formula & space group & system & experiment & method & remark & result \\
\hline
monoclinic In$_{3}$BAs$_{2}$Sb$_{2}$ & Cm, no. 8 & (010) face, thickness t = 10.5 Å & - & MACE-MPA-0+D3(BJ) (machine-learned potential) & - & surface energy 0.6 J/m² \\
orthorhombic ordered PbS$_{0.6}$Se$_{0.2}$Te$_{0.2}$ & Imm2, no. 44 & neutral sulfur-site vacancy (V$_{\mathrm{S}}$) (site 3 of 3), supercell of 30 atoms & - & r2SCAN & - & mean outward shift of the defect site's first shell of neighbours -0.037 Å; largest shift of a host atom 0.123 Å \\
Ca8Pd6CuAg & Fmm2 & - & - & PET-OMAD-S (machine-learned potential) & - & energy of formation -0.5 eV per atom \\
TaFeRhZn & F-43m & (110) surface, 10.6 Å film & - & MACE-MPA-0 (machine-learned potential) & - & surface energy 2.1 J/m² \\
LuFe4B & P6/mmm & P substituting for B, 1 in 6 & - & PBEsol+DMFT & - & largest lasting moment of a d shell in the paramagnet 1.536 μB; largest instantaneous moment of a d shell 2.224 μB \\
wolframite-type nickel molybdate & P2/c, no. 13 & iron on the molybdenum site (Fe$_{\mathrm{Mo}}$), 1 of 4 replaced & undoped NiMoO4 (P2/c): band gap 1.7 eV (polycrystal, 295 K, optical reflectance edge) & HSE06 & not the ground state & calculated widest gap near the Fermi level 0.353 eV; calculated gap between filled and empty levels 0.283 eV; net spin moment of the cell 10 μB; largest spin moment on one atom 3.089 μB \\
hexagonal UCoGa intermetallic & P$\bar{6}$2m, no. 189 & mercury on the gallium site (Hg$_{\mathrm{Ga}}$), Hg doping level: 16.7% & - & LDA & - & density of states within about 0.4 eV of the Fermi level 1.709 states/eV per atom; spin polarisation near the Fermi level 25.21 %; net spin moment of the cell 4.177 μB; largest spin moment on one atom 0.864 μB \\
Sr2CaAg3 & P-3m1 & (10-10) surface, 4.6 Å film & - & SOGGA & - & density of states within about 0.2 eV of the Fermi level 0.600 states/eV per atom \\
Lu2SiO5 & P21/c & Na substituting for Lu (site 2 of 2), 1 in 8 & - & r2SCAN+D3(BJ) & - & substitution energy 9.5 eV \\
tetragonal Ag$_{8}$Sn intermetallic & I4/mmm, no. 139 & - & - & PBEsol+D3(BJ) & doubtful & density of states within about 0.4 eV of the Fermi level 0.266 states/eV per atom \\
tetragonal Al$_{2}$BP$_{2}$As & I$\bar{4}$m2, no. 119 & antimony on the phosphorus site (Sb$_{\mathrm{P}}$), 1 of 18 replaced & - & SOGGA & doubtful: it includes the strain energy of another functional's geometry & substitution energy 1.2 eV \\
orthorhombic SrAuP (strontium gold phosphide) & Cmc2$_{1}$, no. 36 & (100) face, thickness t = 12.0 Å & - & PBEsol+D3(BJ) & - & calculated smallest direct gap 0.516 eV \\
Cd4Sn3GeAs8 & C2 & - & - & PET-MAD-S 1.6 (machine-learned potential) & - & transverse speed of sound in a polycrystal 2.070 km/s; elastic Debye temperature 228.1 K \\
BaPbZr2O6 & Cm & N substituting for O (site 2 of 4), 1 in 24 & - & r2SCAN+rVV10 & - & net spin moment of the cell 1 μB; largest spin moment on one atom 0.696 μB \\
trigonal Ga$_{9}$NAs$_{8}$ & P31m, no. 157 & neutral arsenic-on-gallium antisite defect (As$_{\mathrm{Ga}}$) (site 1 of 4), supercell of 36 atoms & - & optPBE-vdW & - & calculated gap between filled and empty levels 0.133 eV \\
TiSi2-type titanium digermanide & - & (110) face, thickness t = 4.3 Å & - & r2SCAN & - & mean distance to the nearest neighbour 2.556 Å; distance between the film's outermost nuclei 3.247 Å; shortest distance between two atoms 2.516 Å \\
tetragonal YCo$_{2}$Ga$_{2}$ intermetallic & I4/mmm, no. 139 & (100) face, thickness t = 4.0 Å & - & MACE-MPA-0 (machine-learned potential) & - & surface energy 1.3 J/m² \\
orthorhombic Mo$_{3}$Ga$_{2}$B$_{2}$ (molybdenum gallium boride) & Immm, no. 71 & - & - & optPBE-vdW & - & density of states within about 0.4 eV of the Fermi level 0.697 states/eV per atom \\
rock salt chromium nitride & - & (001) face, thickness t = 4.1 Å & - & PBEsol & not the ground state & spin polarisation near the Fermi level 28.86 %; magnetocrystalline anisotropy (positive for an easy axis) 0.027 meV/atom; magnetocrystalline anisotropy per area of the film (positive for an easy axis) 0.209 mJ/m²; orbital moment of the most magnetic element -0.023 μB \\
Sc5HfN6 & C2/m & (010) surface, 14.2 Å film & - & PET-OMat-S (machine-learned potential) & - & surface energy 2.4 J/m² \\
cubic TiNbWAl intermetallic & F$\bar{4}$3m, no. 216 & (110) face, thickness t = 11.2 Å & - & vdW-DF3-opt2 & - & density of states within about 0.2 eV of the Fermi level 0.738 states/eV per atom \\
hexagonal Cd$_{2}$Cu$_{3}$Si (cadmium copper silicide) & P6$_{3}$/mmc, no. 194 & - & - & HSE06 & doubtful & density of states within about 0.4 eV of the Fermi level 0.170 states/eV per atom \\
trigonal Sn$_{3}$Sb$_{2}$Se$_{6}$ & P$\bar{3}$1m, no. 162 & (10$\bar{1}$0) face, thickness t = 12.1 Å & - & PBEsol & - & mean distance to the nearest neighbour 2.746 Å; distance between the film's outermost nuclei 9.886 Å; shortest distance between two atoms 2.693 Å \\
rhombohedral ZrNb$_{2}$N$_{3}$ (zirconium niobium nitride) & R32, no. 155 & neutral zirconium-on-niobium antisite defect (Zr$_{\mathrm{Nb}}$) (site 2 of 2), 48-atom supercell, elemental reference states & - & PBEsol & - & defect formation energy -1.1 eV \\
monoclinic Mn$_{2}$V$_{3}$O$_{8}$ (manganese vanadium oxide) & C2/m, no. 12 & - & - & r2SCAN & - & spin polarisation near the Fermi level 98.32 %; largest spin moment on one atom 4.226 μB \\
monoclinic Pt$_{2}$Pd$_{8}$Sn intermetallic & C2/m, no. 12 & (001) face, thickness t = 17.8 Å & - & MACE-MPA-0 (machine-learned potential) & - & surface energy 1.8 J/m² \\
Sc2V3O8 & C2/m & - & - & MACE-MPA-0 (machine-learned potential) & - & lowest optical phonon at the zone centre (negative if imaginary) -209.4 cm⁻¹ \\
orthorhombic Sc$_{3}$Ir$_{2}$Cu intermetallic & Cmmm, no. 65 & neutral helium interstitial (He$_{\mathrm{i}}$), 24-atom supercell, elemental reference states & - & HSE06 & doubtful: it includes the strain energy of another functional's geometry & defect formation energy 2.5 eV \\
orthorhombic TiNi$_{3}$Al$_{6}$ intermetallic & Amm2, no. 38 & - & - & MVS & - & density of states within about 0.4 eV of the Fermi level 0.441 states/eV per atom \\
tetragonal HfVGe (hafnium vanadium germanide) & P4/nmm, no. 129 & (001) face, thickness t = 7.2 Å & - & MS0 & - & density of states within about 0.2 eV of the Fermi level 1.418 states/eV per atom \\
rhombohedral Ga$_{2}$InBAs$_{4}$ & R3m, no. 160 & - & - & PBEsol & - & bulk modulus 72 GPa \\
orthorhombic ordered W$_{3}$Se$_{1.5}$S$_{0.5}$ & Amm2, no. 38 & - & - & HSE06 & - & density of states within about 0.4 eV of the Fermi level 0.660 states/eV per atom \\